ordered Sn0.25Ge0.75O2 (space group Immm, #71); r2SCAN; E_g (r2SCAN, no SOC) 2.10 eV
Zr2(AsO4)2(SO4) (space group Cc, #9); r2SCAN; E_g (r2SCAN, no SOC) 5.25 eV
C14H15NO6 (space group P-1, #2); r2SCAN; E_g (r2SCAN, no SOC) 2.58 eV
ordered Mg0.5Hg0.5Te (space group P3m1, #156); r2SCAN; E_g (r2SCAN, no SOC) 0.66 eV
CoAuO2 (space group R-3m, #166); r2SCAN; E_g (r2SCAN, no SOC) 0.54 eV
Fr5RbF6 (space group C2/m, #12); r2SCAN; E_g (r2SCAN, no SOC) 5.27 eV
cubic perovskite RbZnF3; r2SCAN; E_g (r2SCAN, no SOC) 4.66 eV
PbSbO2At (space group Cmcm); r2SCAN; E_g (r2SCAN, no SOC) 1.75 eV
C13H11Br2NO (space group P-1, #2); r2SCAN; E_g (r2SCAN, no SOC) 1.92 eV
Na3In(PO4)2 (space group P21/c, #14); r2SCAN; E_g (r2SCAN, no SOC) 4.36 eV
C16H15BrCl3NO2 (space group P-1); r2SCAN; E_g (r2SCAN, no SOC) 2.03 eV
LiLa3GeS7 (space group P63, #173); r2SCAN; E_g (r2SCAN, no SOC) 2.33 eV; vs experiment: band gap 3.02 eV (hexagonal)
KTlZnCl4 (space group P21/m, #11); r2SCAN; E_g (r2SCAN, no SOC) 4.77 eV
AsOBr (space group C2, #5); r2SCAN; E_g (r2SCAN, no SOC) 2.95 eV
Rb3Sr2PaS6 (space group C2/m, #12); r2SCAN; E_g (r2SCAN, no SOC) 2.38 eV
K2ZrO3 (space group Pnma, #62); r2SCAN; E_g (r2SCAN, no SOC) 4.38 eV
SrCa2PbCl8 (space group P2/m); r2SCAN; E_g (r2SCAN, no SOC) 4.81 eV
BaSiH6 (space group R-3m); r2SCAN; E_g (r2SCAN, no SOC) 2.22 eV
Sr2GeSe4 (space group P21, #4); r2SCAN; E_g (r2SCAN, no SOC) 2.09 eV; vs experiment: Sr2GeSe4 (Ama2): band gap 2.0 eV (optical)
CsBiSiS4 (space group P21/c); r2SCAN; E_g (r2SCAN, no SOC) 2.72 eV
K2MgSnSe4 (space group I-42m, #121); r2SCAN; E_g (r2SCAN, no SOC) 2.49 eV
Rb3Ag2CeF9 (space group P-3m1, #164); r2SCAN; E_g (r2SCAN, no SOC) 0.18 eV
Cs2AgNpO6 (space group I4/mmm); r2SCAN (remark: Its Ag is formally divalent, but has no moment here. Opposed spins weren't tried, and may lie lower and have a far wider gap, so this state and its values may be false); E_g (r2SCAN, no SOC) 0.85 eV
Ca4PbSn (space group P4/mmm, #123); r2SCAN; E_g (r2SCAN, no SOC) 0.80 eV